First-principles data

Pb5 Se3 Te2 (Immm, No. 71), neutral lead vacancy (site 3 of 3), 30-atom supercell; HSE06; theoretical widest band gap in the vicinity of the Fermi level 0.958 eV; theoretical energy gap between occupied and unoccupied states 0.000 eV
Bi1 H1 O6 Se2, atomically thin sheet; HSE06; theoretical widest band gap in the vicinity of the Fermi level 5.200 eV; theoretical energy gap between occupied and unoccupied states 5.200 eV
Al7P6Sb (R3), Ge substituting for P (site 2 of 2), 1 in 24; PBEsol; theoretical widest band gap in the vicinity of the Fermi level 0.906 eV; theoretical energy gap between occupied and unoccupied states 0.000 eV
Li5NbO5 (C2/c); DD-r2SCANH; theoretical widest band gap in the vicinity of the Fermi level 7.119 eV; theoretical energy gap between occupied and unoccupied states 7.119 eV
As1 Ga3 P2 (Cc, No. 9); LDA; theoretical widest band gap in the vicinity of the Fermi level 1.198 eV; theoretical energy gap between occupied and unoccupied states 1.198 eV
scandium indium aluminum nitride Sc4InAlN6 (Pm, No. 6); optB88-vdW; theoretical widest band gap in the vicinity of the Fermi level 0.906 eV; theoretical energy gap between occupied and unoccupied states 0.906 eV
K2NaIrCl6 (I4/m), I substituting for Cl (2-fold site), 1 in 18; rev-vdW-DF2; theoretical widest band gap in the vicinity of the Fermi level 1.535 eV; theoretical energy gap between occupied and unoccupied states 1.535 eV
tin titanium oxide Sn2TiO4 (P42/mbc, No. 135), tantalum-on-titanium substitution, 1 of 4 replaced; DD-RSH-CAM (remark: doubtful); theoretical widest band gap in the vicinity of the Fermi level 1.928 eV [experimental value: undoped Sn2TiO4 (P42/mbc): band gap 1.5 eV (powder, surface photovoltage spectroscopy)]